PET-OMat-S (machine-learned potential) run on GeGa2Te4 (I-4m2), at 4 GPa finished: atomic volume = 26.3 A^3/atom
PBE+D3(BJ) run on Sn3SSe5 (R3, No. 146), ε_biax = +1.5% in the (0001) plane finished: computed bandgap energy = 0.33 eV [experiment: unstrained Sn3SSe5 (alloy, P-3m1): optical gap 1.41 eV (300 K, piezoreflectance)]
rev-vdW-DF2 run on ordered WVS2.5Te1.5 (Cm, No. 8) (remark: doubtful: it includes the strain energy of another functional's geometry) finished: ΔHf = -0.70 eV atom⁻¹
PBE run on BaCaTi2O6 (P4mm), -1% biaxial strain in the (001) plane finished: atomic volume = 13.3 A^3/atom
RPBE run on Hf2Ta3N5 (R-3m) finished: near-Fermi-level density of states (DOS, window half-width ≈ 0.2 eV) = 0.394 states/eV per atom
Stillinger-Weber (force field) run on zinc-blende HgSe (F-43m), -1.2% biaxial strain in the (001) plane (remark: without LO-TO splitting) finished: highest phonon wavenumber at q = 0 (without LO–TO splitting) = 219 cm⁻¹ [experiment: unstrained HgSe (F-43m): highest zone-centre phonon 133 cm⁻¹ (90 K, Raman scattering)]
PET-OMat-S+D3(BJ) (machine-learned potential) run on Bi2Al4O9 (Pbam) finished: atomic volume = 12.0 A^3/atom [experiment: volume 11.90 Å³/atom (diffraction)]
PBE+D3(BJ) run on Sb2Se2Te (R3m, No. 160), ε_biax = +3% in the (0001) plane finished: lowest zone-center optical phonon frequency (negative if imaginary) = 49.36 cm⁻¹
PBEsol run on LaYCu2Sb4 (P4mm, No. 99), ε_biax = +1.2% in the (110) plane finished: lattice strain perpendicular to the (110) planes = -0.624 %
r2SCAN+D3(BJ) run on GeC (P6_3/mmc, No. 194) finished: computed bandgap energy = 1.21 eV
LDA run on LiBSe2 (P3m1, No. 156), ε_biax = +1.5% in the (0001) plane finished: total energy per atom referenced to zero strain = 3.203 meV atom⁻¹, mean in-plane stress (negative in compression) = 2.006 GPa
WC run on Pb2Hf2P3Cl3 (P-6m2, No. 187) finished: computed bandgap energy = 0.00 eV